{"formula": "Mg2Ru2P", "sg": "P4/mbm", "xc": "r²SCAN+SOC", "volume [Å3/atom]": 15.6}
{"formula": "CsKLu2P2O", "sg": "I4mm", "xc": "DFT-PBEsol", "volume [Å3/atom]": 25.4}
{"formula": "ordered Na0.75Li0.25BeSb", "sg": "I4mm", "xc": "PET-OMAD-S (machine-learned potential)", "volume [Å3/atom]": 20.5}
{"formula": "Ca2HgBr6", "sg": "C2/m", "xc": "rVV10", "volume [Å3/atom]": 31.5}
{"formula": "Tl2ReCl6", "sg": "Fm-3m", "xc": "DFT-HSE06", "remark": "not the ground state", "volume [Å3/atom]": 28.4}
{"formula": "Hf6Nb6Sn3Si", "sg": "R-3", "xc": "DFT-PBEsol", "volume [Å3/atom]": 19.1}
{"formula": "KOsOBr4", "sg": "C2/m", "xc": "rVV10", "volume [Å3/atom]": 25.4}
{"formula": "ordered Cd0.4Hg0.4Zn0.2Se", "sg": "Cm", "xc": "Stillinger-Weber (force field)", "volume [Å3/atom]": 26.8}
{"formula": "ordered BaLa3Te1.5S2.5", "sg": "Imm2", "xc": "DFT-PBEsol", "volume [Å3/atom]": 29.2}
{"formula": "AgCdHgAlS4", "sg": "Ama2", "xc": "PET-OMat-S (machine-learned potential)", "volume [Å3/atom]": 24.2}
{"formula": "Al2SnTe", "sg": "I-42d", "xc": "DFT-HSE06", "volume [Å3/atom]": 30.3}
{"formula": "titanium dioxide(B)", "xc": "rigid-ion Morse (force field)", "remark": "doubtful: it relaxed to a cell whose proportions differ from the given one's by over 8%", "volume [Å3/atom]": 12.2, "experiment": "TiO2 (P42/mnm): volume 10.41 Å³/atom (diffraction)"}
{"formula": "ordered Mg0.2Zn0.8Se0.8Te0.2", "sg": "C2", "xc": "DFT-r2SCAN", "volume [Å3/atom]": 24.5}
{"formula": "Ta4MoRuC2N4", "sg": "Cm", "xc": "DFT-r2SCAN", "volume [Å3/atom]": 11.5}
{"formula": "Ag2ZnSiS2Te2", "sg": "Fmm2", "xc": "DFT-r2SCAN", "volume [Å3/atom]": 25.2}
{"formula": "Ca4Cu3NiSi8", "sg": "C2/m", "xc": "DFT-HSE06", "volume [Å3/atom]": 18.2}
{"formula": "Nb3Ru", "sg": "Cmcm", "xc": "DFT-PBEsol", "volume [Å3/atom]": 16.3}
{"formula": "ordered BaSi0.5Ge1.5", "sg": "Imm2", "xc": "SOGGA", "volume [Å3/atom]": 26.1}
{"formula": "ordered Mg0.4Cd0.6S", "sg": "Imm2", "xc": "DFT-r2SCAN", "volume [Å3/atom]": 24.3}
{"formula": "ordered Mg0.25Zn0.75InAsSe", "sg": "R3m", "xc": "DFT-r2SCAN", "volume [Å3/atom]": 26.3}
{"formula": "SnPbGeBr6", "sg": "P312", "xc": "DFT (LDA)", "volume [Å3/atom]": 30.5}
{"formula": "PtPd3", "sg": "I4/mmm", "xc": "EAM (force field)", "volume [Å3/atom]": 14.6}
{"formula": "PtNb2Te6", "sg": "C2/m", "xc": "r²SCAN+rVV10", "volume [Å3/atom]": 27.3}
{"formula": "silicon monoselenide (SiSe)", "sg": "Cmc2_1", "xc": "rev-vdW-DF2", "volume [Å3/atom]": 24.3}
{"formula": "Ca4H3F5", "sg": "P-43m", "xc": "DFT-PBEsol", "volume [Å3/atom]": 13.2}
{"formula": "ordered Ga0.5Al0.5N", "sg": "Pca2_1", "xc": "DFT-PBEsol", "volume [Å3/atom]": 10.9}
{"formula": "RhPd8", "sg": "I4/mmm", "xc": "DFT-PBEsol", "volume [Å3/atom]": 14.4}
{"formula": "AgCu7", "sg": "I4/mmm", "xc": "EAM (force field)", "volume [Å3/atom]": 12.5}
{"formula": "CaBiSbO4", "sg": "C2/m", "xc": "SevenNet-l3i5 (machine-learned potential)", "volume [Å3/atom]": 17.4}
{"formula": "MnNiN2", "sg": "I-42d", "xc": "DFT-PBEsol", "volume [Å3/atom]": 9.5}
{"formula": "MnCoSn4", "sg": "I422", "xc": "DFT-r2SCAN", "remark": "doubtful", "volume [Å3/atom]": 19.7}
{"formula": "Hf3Ir5", "sg": "Pbam", "xc": "DFT-r2SCAN", "volume [Å3/atom]": 16.4}